BaCdSbF (P4/nmm): calculated and measured properties

Lattice constant a. Calculations give 4.559 Å with DFT-PBEsol, 4.617 Å with DFT (r2SCAN), 4.519 Å with DFT (LDA) and 4.637 Å with DFT-PBE. Measurements give 4.579 Å (single crystal, 200 K, single-crystal diffraction).

Lattice constant c. Calculations give 9.776 Å with DFT (r2SCAN), 9.654 Å with DFT-PBEsol, 9.928 Å with DFT-PBE and 9.394 Å with DFT (LDA). In the lab it is 9.74 Å (200 K, diffraction).

Volume. Calculations give 26.78 Å³/atom with PET-OMat-S (machine-learned potential), 25.85 Å³/atom with PET-MAD-S 1.6 (machine-learned potential), 25.5 Å³/atom with r²SCAN+rVV10, 25.52 Å³/atom with PET-OMat-S+D3(BJ) (machine-learned potential), 26.08 Å³/atom with DFT (r2SCAN), 28.15 Å³/atom with RPBE, 24.96 Å³/atom with DFT-PBEsol, 23.98 Å³/atom with DFT (LDA), 23.91 Å³/atom with PBEsol+D3(BJ), 26.61 Å³/atom with DFT-PBE, 26.63 Å³/atom with SevenNet-0 (machine-learned potential), 24.58 Å³/atom with HSE06+D3 and 25.06 Å³/atom with HSEsol. Measurements give 25.53 Å³/atom (200 K, diffraction).